Simulation summary

Q: What does PBE+D3(BJ) give for B6N5As (space group Cm)?
A: The V/N is 11.5 Å3/atom.

Q: What does Stillinger-Weber (force field) give for ordered Hg0.75Zn0.25Se0.5Te0.25S0.25 (space group Pm)?
A: The V/N is 27.1 Å3/atom.

Q: What does DFT-PBE give for Ge1 Sc2 Te4 (space group I-4m2)?
A: The V/N is 29.2 Å3/atom.

Task: estimate the DFT-PBEsol result for B2 Fe1 Ir2 Mo1 (space group Pmn21).
Answer: V/N 11.3 Å3/atom

Q: What does DFT-PBE give for CuCo6Ni5 (space group P3m1)?
A: The V/N is 11.0 Å3/atom.

Q: What does PET-OMAD-S (machine-learned potential) give for ordered Ta0.25Nb0.75N (space group Pmm2)?
A: The V/N is 10.7 Å3/atom.

Task: estimate the DFT-PBEsol result for cubic lead difluoride (remark: doubtful).
Answer: V/N 17.0 Å3/atom
In the lab, it shows a volume of 17.38 Å³/atom (diffraction).

Task: estimate the rev-vdW-DF2 result for PbBi2Sb2Te7 (space group P3m1).
Answer: V/N 33.8 Å3/atom